Simulation summary

defect chalcopyrite Ga2ZnS4, zinc-on-gallium antisite defect, 2b site (0, 0, 0.5); r²SCAN with HSE06 band edges (remark: further charges may be stable); emission FWHM at room temperature for electron capture in charge state 0 0.40 eV
Bi3TeO9B (P63, #173), missing boron atom; HSE06 hybrid DFT; double donor level (+2/+1) above E_v 0.78 eV; double donor level (+2/+1) below E_c 3.25 eV; transition level (+1/-1) above E_v 1.58 eV; transition level (+1/-1) below E_c 2.45 eV; transition level (-1/-3) above E_v 1.63 eV; transition level (-1/-3) below E_c 2.40 eV
MgGeN2 (I-42d, #122), oxygen-for-nitrogen substitution; r²SCAN with HSE06 band edges (remark: further charges may be stable); unpaired electron count at charge +1 0.00; unpaired electron count at charge 0 1
BeAg2GeSe4 (I-4, #82), vanadium-for-germanium substitution; r²SCAN with HSE06 band edges; zero-phonon line for hole capture in charge state -1 0.94 eV; structural relaxation energy after a defect of charge -1 captures a hole 0.14 eV; mean phonon energy ħω for hole capture at q = -1 31 meV; lower-bound estimate of the Huang–Rhys parameter S for hole trapping in charge state -1 4.5; classical activation barrier to radiationless hole capture at a centre of charge -1 1.16 eV; photoluminescence peak energy for radiative recombination of a valence-band hole with the defect in charge state -1 0.81 eV
SnPtNd (P-62m, #189), (10-10) surface, Nd termination above Pt; r2SCAN meta-GGA; Δz of surface Nd (positive away from the slab center) -0.17 Å
La2NI2Cl (C2/m, #12); r²SCAN+rVV10; V/N 30.2 A^3/atom
W(S0.8635Te0.1365)2 (R3m, #160), substitutionally disordered alloy; r²SCAN+rVV10; mean first-shell distance R for W–S pairs 2.41 Å; mean first-shell distance R for W–Te pairs 2.71 Å
AgCuSr2As2 (P-6m2, #187), (0001) surface, a half-occupied layer of Sr termination above AgAs, from the bulk band edges; r2SCAN meta-GGA (remark: The ionisation energy lies outside the usual range, so it may be wrong); ionization potential (IP) 1.49 eV
InSb2Se (R3m, #160); r²SCAN+rVV10; layer exfoliation energy 28.1 meV/Å²; exfoliation energy 102 meV/atom; monolayer DOS at E_F 0.68 per eV per atom; vacuum level shift ΔE_vac across the layer 0.92 eV; overall nucleus-to-nucleus thickness of the 2D sheet 5.26 Å
Ca0.75Ba0.25F2 (Pnma, #62), substitutionally disordered alloy; r2SCAN meta-GGA; mixing enthalpy ΔH_mix 33.9 meV/atom; regular solution parameter Ω 0.542 eV per shared site; density 4.10 g cm⁻³; departure of the cell volume from Vegard's law (positive if larger) 2.1 %
Mn7C3 (Pnma, #62); r2SCAN meta-GGA; V/N 10.2 A^3/atom; vs observed: volume 9.46 Å³/atom (298 K, diffraction)
LaAsS (Pnma, #62), dilute-limit Sn incorporation; r2SCAN meta-GGA (remark: it replaces As); solution energy at the solubility limit 0.59 eV; ΔV on adding the solute 8.8 Å³ per solute atom; impurity magnetic moment 0.2 Bohr magnetons
bixbyite In2O3 (Ia-3), Ba on In's site, site 8a at 0 0 0; HSE06 hybrid DFT (remark: further charges may be stable); transition level (+2/0) above E_v 0.71 eV; transition level (+2/0) below E_c 1.88 eV; acceptor level (0/-1) above E_v 0.78 eV; acceptor level (0/-1) below E_c 1.82 eV
NiAsSe (P213, #198), (100) surface, AsSe termination above 2 Ni; r2SCAN meta-GGA; Δz of surface Se (positive away from the slab center) 0.03 Å; Δz of surface As (positive away from the slab center) -0.01 Å
(Sb0.875Bi0.125)2Se3 (Pnma, #62), substitutionally disordered alloy; HSE06 hybrid DFT; band gap from the valence band maximum to the conduction band edge near k = (0.27, 0.29, 0) 1.60 eV; band gap from the valence band maximum to the conduction band edge near k = (0, 0.14, 0) 1.63 eV; energy gap to the conduction band edge at the zone-boundary point k = (0.5, 0, 0) 1.65 eV
Ga0.867Mn0.133Sb (F-43m, #216), substitutionally disordered alloy; r²SCAN+rVV10; mean first-shell distance R for Ga–Sb pairs 2.64 Å; mean first-shell distance R for Mn–Sb pairs 2.67 Å
Sr6ScAlB6O18 (R-3, #148), magnesium-for-scandium substitution, at the allowed chemical potentials that minimize its formation energy; r²SCAN with HSE06 band edges (remark: further charges may be stable); formation energy E_f of the defect with charge +1 for a Fermi level at the top of the valence band 1.03 eV; formation energy E_f of the defect with charge 0 for a Fermi level at the top of the valence band 0.71 eV; formation energy E_f of the defect with charge -1 for a Fermi level at the top of the valence band 2.25 eV
bixbyite Y2O3 (Ia-3, #206), interstitial titanium (Ti_{i}) diffusion, +4 charge state; HSE06 hybrid DFT (remark: r2SCAN's barrier changed by -0.51 eV from the smaller supercell to the larger, so it may not be converged in the cell's size); migration barrier for 3D diffusion 1.84 eV
ZnCdMg2S4 (I-42m, #121), missing cadmium atom, at the allowed chemical potentials that minimize its formation energy; r²SCAN with HSE06 band edges; defect formation energy E^f for a mid-gap Fermi level 2.07 eV
tarapacaite (CrK2O4), (100) surface, K termination above 3 O, Cr and KO, from the bulk band edges; r2SCAN meta-GGA; ionization potential (IP) 6.61 eV
Ca4PtO6 (R-3c), (10-11) surface, ending in Ca over O, from the bulk band edges; r2SCAN meta-GGA; ionization potential (IP) 4.31 eV
huanzalaite (WMgO4), chlorine-for-oxygen substitution, 4g position, fractional coordinates 0.28, 0.39, 0.06, growth environment where the defect forms most readily; r²SCAN with HSE06 band edges (remark: further charges may be stable); formation energy E_f of the defect with charge +1 for a Fermi level at the top of the valence band -1.50 eV; formation energy E_f of the defect with charge 0 for a Fermi level at the top of the valence band 2.24 eV
pyrite CuTe2, (210) surface, a half-occupied layer of Cu termination above 2 Te; r2SCAN meta-GGA; surface energy 0.33 J m⁻²
GaNi2Ba2 (R-3m, #166); r²SCAN+rVV10; first-neighbor distance r(Ni–Ga) 2.45 Å; first-neighbor distance r(Ba–Ni) 2.94 Å